DFT results

When a neutral vacancy on the Cu sublattice in copper aluminum tin arsenide CuAlSn2As4 (space group I-4, #82) is calculated with r2SCAN, the total magnetic moment difference (cell with one vacancy minus perfect cell) is 0.00 μB.
We ran r2SCAN on KC3ON4H (space group C2/c) (no spin) and found that its ΔEf is -0.47 eV/atom.
When Mg15Hf16RuN32 (space group P-4m2) is calculated with r²SCANh, the D_calc is 8.86 g/cc.
When CuAgAl (space group P4/nmm) is calculated with r2SCAN, the total magnetic moment per atom is 0.00 μB/atom.
When an AlGeSi6Ti4(001) slab (space group P-1, #2) is calculated with r2SCAN, the adsorption energy of intact N2 (r²SCAN) is -0.69 eV.
We ran r2SCAN on the (01-2) surface of GdGa18B5N24 (space group P1) and found that its E_surf is 1.44 J/m².
We ran r2SCAN on the (10-11) surface of Ca3Ag2Al7 (space group R-3m) and found that its E_surf is 1.00 J/m².
We ran G0W0@r²SCAN on BaCrMg3O12P2 (space group P-3, #147) and found that its calculated G0W0 band gap is 5.33 eV.
We ran HSE06 on a neutral vacancy on the O sublattice in CaGeO3 perovskite (space group Pnma, #62) (O-rich) and found that its ΔEf is 4.79 eV.
When alpha-Gd2S3 is calculated with r2SCAN, the bulk elastic modulus is 82 GPa.
When Ca5Li8MgN12Si4 (space group C2/m, #12) is calculated with PBEsol ΔSCF, scaled to measurement, the predicted lowest Ce³⁺ 4f → 5d excitation energy is 2.42 eV.
When the actinium niobium oxide AcNbO4 (space group I4_1/a, #88) is calculated with DD-r²SCANH with spin-orbit coupling, the calculated band gap is 7.11 eV.
When Al(NH3)(NH2)F2 (space group Pc) is calculated with r²SCAN+rVV10, the D_calc is 2.30 g/cc, the formation energy with respect to competing phases is 28 meV per atom and the energy of cohesion is 4.10 eV/atom.
We ran r²SCAN+U on Ca3Fe12GeO48Ti16 (space group Cm, #8) and found that its average volume per atom is 10.5 Å³ per atom.
We ran r2SCAN on La3NO7 (space group Cmmm, #65) and found that its average volume per atom is 16.6 Å³ per atom.
When the Th-Pd-Cd compound ThPd5Cd2 (space group P4/mmm, #123) is calculated with r2SCAN, the D_calc is 11.62 g/cc, the formation energy with respect to competing phases is 4 meV per atom, the energy of cohesion is 4.27 eV/atom and the D(EF) is 0.21 per eV per atom.
When the (0001) surface of Ti6Sn2O (space group P-3m1) is calculated with r2SCAN, the E_surf is 1.45 J/m².
When the (010) facet of sodium cadmium telluride Na2CdTe2 (space group Ibam, #72) is calculated with r²SCAN+rVV10, the E_surf is 0.28 J/m².
When an Ir2O7Si2(20-1) slab (space group C2/m, #12) is calculated with r2SCAN, the E_surf is 1.28 J/m².
When the magnesium selenide MgSe (space group Cmc2_1, #36) is calculated with r2SCAN, the elastic shear modulus is 20 GPa and the elastic modulus (E) is 53 GPa.
We ran the study of a defect (r²SCAN+rVV10, against HSE06's band edges) on a H interstitial defect in AsGaSe (space group Pnma, #62) and found that its defect formation enthalpy at mid-gap EF under the growth conditions most favourable to the defect is 1.42 eV.
We ran HSE06 on the calcium tin selenide Ca4SnSe5 (space group I4/m, #87) and found that its calculated band gap is 1.90 eV. In the lab, Sn0.2Ca0.8Se (alloy, Fm-3m) shows a band gap of 2.0 eV (film).
We ran r2SCAN on TmAl26B54 (space group P6/mmm) and found that its D_calc is 3.47 g/cc, its formation energy with respect to competing phases is 39 meV per atom and its D(EF) is 0.12 per eV per atom.
We ran a learned potential, on a structure that the potential relaxed and DFT didn't on the erbium zinc silicide Er3Zn4Si4 (space group R-3m, #166) and found that its V_MLIP (MLIP-relaxed geometry, not DFT-relaxed) is 18.75 Å³ per atom, its formation energy from a machine-learning potential on its own relaxed structure without DFT relaxation is -0.450 eV/atom and its ΔE_MLIP vs. competing phases (MLIP-relaxed, not DFT-relaxed) is 63 meV per atom.
When F7SbTl2 (space group P-1, #2) is calculated with r2SCAN, the bulk elastic modulus is 14 GPa.
When C7PbSnTa6Zr3 (space group P3m1, #156) is calculated with a learned potential, on a structure that the potential relaxed and DFT didn't, the V_MLIP (MLIP-relaxed geometry, not DFT-relaxed) is 13.88 Å³ per atom, the formation energy from a machine-learning potential on its own relaxed structure without DFT relaxation is -0.743 eV/atom and the ΔE_MLIP vs. competing phases (MLIP-relaxed, not DFT-relaxed) is 50 meV per atom.
We ran r2SCAN on N2TeZr2 (space group C2/c, #15) and found that its elastic shear modulus is 36 GPa and its elastic modulus (E) is 97 GPa.
When the potassium cobalt sulfide KCo2S2 (space group I4/mmm, #139) is calculated with r2SCAN (remark: the magnetic order is undecided), the total magnetic moment per atom is 0.00 μB/atom.
When Ge3Li6Pt8Rh4Si3 (space group C2/m, #12) is calculated with r²SCAN+rVV10, the total magnetic moment per atom is 0.00 μB/atom.
When α-quartz GeO2 (space group P3121) is calculated with HSE06, the calculated lowest direct bandgap is 5.58 eV, the calculated band-gap energy (incl. SOC) is 5.48 eV, the D_calc is 4.11 g/cc and the formation energy with respect to competing phases is 11 meV per atom. As measured, it has a band gap of 6.6 eV (hexagonal, quartz type) and a density of 4.228 g/cm³ (α-quartz type, 298 K).
When β-MoSi2 (space group P6_222, #180) is calculated with the study of doping limits (r²SCAN, against HSE06's band edges), the CBM energy minus n-type Fermi-level pinning energy is 0.26 eV and the p-type doping limit relative to the valence band maximum is -1.76 eV.
When Bi2C2KNa2O13RbSi2 (space group P2, #3) is calculated with r²SCAN+rVV10, the electron effective mass m* is 1.00 m₀.